As measured, Ga2O3 (C2/m) has a smallest direct gap of 4.9 eV (β, ARPES). Calculations on monoclinic Ga2O3 with HSE yield a calculated minimum direct band gap of 4.15 eV.
Calculations on PtGe2Si21O48 [C2] (non-spin-polarized) with r²SCAN yield a calculated minimum direct band gap of 0.93 eV.
With HSE, we obtain for Sr2Sn(OH)8 [P21/c] a calculated minimum direct band gap of 5.80 eV, a volumetric mass density of 3.78 g/cc and a formation energy with respect to competing phases of -7 meV atom⁻¹.
Calculations on LiFeGeO4 [R3] with HSE yield a calculated minimum direct band gap of 4.60 eV, a volumetric mass density of 3.68 g/cc and a formation energy with respect to competing phases of -10 meV atom⁻¹.
With HSE, we obtain for Mg4Ta2O9 [P3c1] a calculated minimum direct band gap of 6.00 eV and a calculated band gap in the presence of spin-orbit coupling of 5.75 eV.
Calculations on Ba2ZrNb2O9 [P63/mmc] with HSE yield a calculated minimum direct band gap of 3.51 eV, a calculated band gap in the presence of spin-orbit coupling of 3.49 eV, a volumetric mass density of 5.38 g/cc and a formation energy with respect to competing phases of 83 meV atom⁻¹.
With HSE, we obtain for La2SnI8 [C2/m] a calculated minimum direct band gap of 2.56 eV and a calculated band gap in the presence of spin-orbit coupling of 2.30 eV.
Experiment gives MgTe (F-43m) a band gap of 3.6 eV. Calculations on zinc-blende MgTe with HSE yield a calculated minimum direct band gap of 3.28 eV and a calculated band gap in the presence of spin-orbit coupling of 2.99 eV.